{"formula": "Y2Sc2Sn2N", "sg": "#139", "xc": "r2SCAN meta-GGA", "phonon contribution to the basal-plane electrical resistivity at 300 K [uOhm cm]": 84.09, "300 K lattice-scattering resistivity along c [uOhm cm]": 133.5, "electron-phonon mass enhancement parameter λ": 0.386, "mean free path of electrons at 300 K [nm]": 2.663}
{"formula": "HfNbRuZn", "sg": "#139", "xc": "DFT-LDA", "atomic volume [Å^3/atom]": 15.8}
{"formula": "Nb2VAu9", "sg": "P-3m1", "xc": "r2SCAN+D3(BJ)-ATM", "net magnetic moment μ [Bohr magnetons per atom]": 0.73}
{"formula": "B-type scandium(III) oxide", "case": "[001] axis strained uniaxially by -0.75%", "xc": "r2SCAN meta-GGA", "remark": "without LO-TO splitting", "ω_max(Γ) [cm-1]": 692, "experiment": "unstrained Sc2O3 (Ia-3): highest zone-centre phonon = 669 cm⁻¹ (powder, Raman)"}
{"formula": "TiRhPtAu", "sg": "#47", "xc": "HSE06 hybrid DFT", "remark": "without LO-TO splitting", "ω_max(Γ) [cm-1]": 213}
{"formula": "Fe6BSi2", "sg": "#189", "xc": "GGA-PBEsol", "bulk modulus B [GPa]": 222}
{"formula": "CsKSeF6", "sg": "#149", "xc": "PBEsol+D3(BJ)", "remark": "doubtful", "direction-averaged hole mass mh (harmonic mean) [m0]": 3.651}
{"formula": "Ti6RhNi", "sg": "#200", "xc": "MACE-MPA-0 (machine-learned potential)", "remark": "without LO-TO splitting", "ω_max(Γ) [cm-1]": 251}